Compound & Space group & Functional & Calculated energy gap [eV] & experiment \\
\hline
AlRu & P4/mmm & DFT (r2SCAN) & 0.00 & AlRu (Pm-3m): band gap 0 eV (metallic, no gap) \\
ScNbCo4 & F-43m & hybrid DFT (HSE06) & 0.00 & - \\